Computed values

Within r²SCAN, Sr3PbZr4Se12 (space group Pm) is found to have a hole eff. mass (directional harmonic avg.) of 0.446 m₀. Within GGA-PBEsol, the (110) facet of CaLaCuGa (space group F$\bar{4}$3m) (12.8 Å thick film) is found to have a DOS within ~0.2 eV of E$_F$ of 0.745 states/eV per atom. Within DFT-LDA, a neutral platinum monovacancy in ScHf$_2$Pt$_2$ (space group P4/mbm) (30 atoms per supercell) is found to have a DOS within ~0.4 eV of E$_F$ of 1.043 states/eV per atom. LaPdPb (space group P31m) was studied in r²SCAN, where its cell parameter a equals 7.857 angstrom and its length of lattice vector c equals 4.215 angstrom. Within SG4, TaTi$_3$V$_6$Cu$_2$ (space group R3m) (remark: doubtful: it includes the strain energy of another functional's geometry) is found to have an enthalpy of formation of 0.01 eV per atom. Within r2SCAN+D3(BJ), a neutral selenium monovacancy (site 1 of 2) in Zn$_4$Se$_3$Te (space group Pmm2) (32-site supercell, all Δμ = 0 relative to the elemental phases) is found to have an E$_f$ of 2.79 eV. Within r²SCAN, the (11$\bar{2}$0) facet of La$_2$BiTe (space group R$\bar{3}$m) (6.9 Å thick film) is found to have an average nearest-neighbor distance of 3.215 angstrom, a vertical distance between the film's topmost and bottommost nuclei of 4.967 angstrom and a shortest interatomic distance d$_{min}$ of 3.126 angstrom. The (11$\bar{2}$0) facet of YTlGeBr$_6$ (space group P312) (10.8 Å thick film) was studied in HSE, where its average nearest-neighbor distance equals 2.741 angstrom, its vertical distance between the film's topmost and bottommost nuclei equals 10.37 angstrom and its shortest interatomic distance d$_{min}$ equals 2.479 angstrom. Within DFT-LDA, CaNiAgGe (space group P4/nmm) is found to have a DOS within ~0.4 eV of E$_F$ of 0.601 states/eV per atom. Within GGA-PBEsol, the (010) facet of Sc$_2$NO (space group C2/c) (12.5 Å thick film) is found to have a DOS within ~0.2 eV of E$_F$ of 0.420 states/eV per atom. A neutral native platinum interstitial in La$_2$Ir$_3$PtSn$_4$ (space group P$\bar{4}$m2) (30 atoms per supercell) was studied in GGA-PBEsol, where its DOS within ~0.4 eV of E$_F$ equals 0.618 states/eV per atom. Within vdW-DF3-opt1, the (101) facet of Ti$_5$Te$_4$ (space group I4/m) (3.4 Å thick film) is found to have a workfunction of 4.48 eV. Nb$_2$W$_4$C$_3$N$_3$ (space group P3m1) was studied in SevenNet-l3i5 (machine-learned potential), where its enthalpy of formation equals -0.16 eV per atom. Within r2SCAN+SOC, the (11$\bar{2}$0) facet of Ti$_2$Ir$_3$Sn$_2$ (space group R3m) (11.0 Å thick film) is found to have a workfunction of 4.37 eV. Within r2SCAN+D3(BJ), hcp Ag is found to have a volume of 16.9 Å3/atom. Experimentally, Ag (P63/mmc) has a volume of 17.81 Å³/atom (diffraction). Within DFT-LDA, Sc5ZrRh4 (space group P4/mmm) is found to have a DOS within ~0.2 eV of E$_F$ of 0.718 states/eV per atom. Within DFT-LDA, MoOCl$_4$ (space group I4) is found to have an enthalpy of formation of -1.60 eV per atom. When MoOCl4 (phase not stated) is measured, the formation enthalpy is -641.3 kJ/mol (298 K). Ti8Ta2Al4C5Cl (space group R3m) (middle pair) was studied in GGA-PBEsol, where its DOS within ~0.4 eV of E$_F$ equals 0.422 states/eV per atom. Within PET-OMAD-S (machine-learned potential), a neutral bismuth monovacancy (site 1 of 2) in NaRuBi$_2$O$_6$ (space group R3) (30-site supercell, all Δμ = 0 relative to the elemental phases) is found to have an E$_f$ of 3.55 eV. Within DFT-LDA, the (100) facet of RuPS (space group P2$_1$/c) (5.3 Å thick film) (remark: doubtful: it includes the strain energy of another functional's geometry) is found to have a surface energy of 1.54 J/m². Manganese at the vanadium position in Zr$_2$VCN$_2$ (space group P3m1) (sublattice concentration 1/4) was studied in GGA-PBEsol, where its cell parameter a equals 3.180 angstrom, its length of lattice vector c equals 7.493 angstrom, its average bond length at the dopant site (6 nearest neighbors) equals 2.145 angstrom and its relative change in volume per atom equals 0.444 %. LaNbPO (space group P4/nmm) was studied in r²SCAN, where its DOS within ~0.2 eV of E$_F$ equals 0.446 states/eV per atom. The (10$\bar{1}$1) facet of Y$_2$Pt$_6$P (space group R$\bar{3}$m) (14.0 Å thick film) was studied in GGA-PBEsol, where its DOS within ~0.2 eV of E$_F$ equals 0.377 states/eV per atom. Within Stillinger-Weber (force field), CdZn$_2$SSe$_2$ (space group I$\bar{4}$m2) is found to have an incompressibility of 71 GPa. A thin film exposing the (100) face of CaRuSn (thickness t ≈ 9 Å (ordered-cell indices), Cd substitution at the outermost Ca sites) was studied in DFT-LDA (remark: doubtful: a label or description may not fit the structure that was computed), where its DOS within ~0.2 eV of E$_F$ equals 0.865 states/eV per atom. A neutral copper monovacancy (site 5 of 5) in Cu$_{14}$ZnIn (space group P4/mmm) (32-site supercell, all Δμ = 0 relative to the elemental phases) was studied in GGA-PBEsol, where its E$_f$ equals 1.02 eV. Within SCAN+rVV10, the (11$\bar{2}$0) facet of RbCrSe$_2$ (space group R3m) (7.6 Å thick film) is found to have an E$_{vac}$ − E$_{VBM}$ of 3.64 eV. Rb$_2$Al$_2$Se$_3$S (space group P1) was studied in r²SCAN, where its enthalpy of formation equals -1.40 eV per atom. Neutral palladium on the cobalt site in Co$_2$PdNi$_5$ (space group Pbam) (32 atoms per supercell) was studied in GGA-PBEsol, where its DOS within ~0.4 eV of E$_F$ equals 1.320 states/eV per atom, its near-E$_F$ spin polarization equals -70.93 %, its net spin magnetisation per cell equals 27.09 μ_B and its largest local magnetic moment (spin contribution) equals 1.803 μ_B. Cadmium at the magnesium position in Mg$_2$Pt$_9$Sb (space group P4/mmm) (sublattice concentration 1/8) was studied in AM05 (remark: doubtful: it includes the strain energy of another functional's geometry), where its substitution energy equals 1.63 eV. Ag substituting for Mo in cubic perovskite BaMoO3 (space group Pm-3m) (1 in 8) was studied in r²SCAN, where its DOS within ~0.4 eV of E$_F$ equals 0.417 states/eV per atom. Within r2SCAN+rVV10, NaLiReI$_6$ (space group P312) (remark: not the ground state) is found to have a crystal density of 5.151 g cm⁻³, an average nearest-neighbor distance of 2.808 angstrom, a cell parameter a of 7.291 angstrom, a length of lattice vector c of 6.845 angstrom, an average distance between Li and its 6 nearest neighbours of 2.957 angstrom and an average distance between Na and its 6 nearest neighbours of 3.086 angstrom.